IrCu (P-6m2), +1.5% biaxial strain in the (0001) plane; PBE; volume per atom: 13.7 A^3/atom
PbSi9 (I-4); GLLB-SC; harmonic average of the effective mass of holes over crystal directions: 0.227 m₀
ordered Ge0.75Sn0.25 (#11), biaxial ε_∥ = +1.6%, (001) plane; PET-OMAD-S (machine-learned potential); total energy per atom referenced to zero strain: 4.023 meV atom⁻¹; average of the two in-plane principal stresses (tension taken as positive): 1.547 GPa
spinel trisilicon tetranitride, at a pressure of 1.5 GPa; r²SCAN; computed minimum direct band gap: 3.976 eV; vs experiment: Si3N4 (c (cubic), Fd-3m) at ambient pressure: band gap 4.8 eV
ScAlN2 (P3m1), at 8 GPa; GW (G₀W₀@PBEsol); computed VBM–CBM gap: 4.39 eV
CuIn2GeO6 (P-6m2), +2.4% biaxial strain in the (0001) plane; PBEsol; magnetic moment: 0.11 μB/atom
ordered Ga0.5Al0.5 (#164), biaxial ε_∥ = +2.4%, (0001) plane; LDA; DOS within ~0.2 eV of E_F: 0.393 states/eV per atom
rock-salt chromium(III) nitride; PBE (remark: not the ground state); enthalpy of formation: -0.33 eV/atom; vs experiment: formation enthalpy -123.1 kJ/mol (298 K)
CdZnTe2 (Pmn21), +2% biaxial strain in the (001) plane; PBE+D3; total energy per atom referenced to zero strain: 6.604 meV atom⁻¹; average of the two in-plane principal stresses (tension taken as positive): 1.651 GPa
Ni6CdAlC2 (#123); revTPSS (remark: doubtful: it includes the strain energy of another functional's geometry); enthalpy of formation: -0.13 eV/atom
Ti5MoC6 (#12); PBEsol; DOS within ~0.4 eV of E_F: 0.283 states/eV per atom
LiRhZn2 (Fm-3m); r²SCAN; K_0: 117 GPa
cubic barium zirconium oxide (#221), at a pressure of 12 GPa; PET-OMat-S (machine-learned potential); volume per atom: 14.2 A^3/atom; vs experiment: BaZrO3 (Pm-3m) at ambient pressure: volume 14.73 Å³/atom (diffraction)
HfSnS3Se (#156); r²SCAN+rVV10; harmonic average of the effective mass of holes over crystal directions: 0.341 m₀
K2WO4 (Fd-3m); PBE; harmonic average of the effective mass of holes over crystal directions: 3.317 m₀
ordered Ta1.5Nb0.5O5 (#6); PET-MAD-S 1.6 (machine-learned potential); volume per atom: 13.8 A^3/atom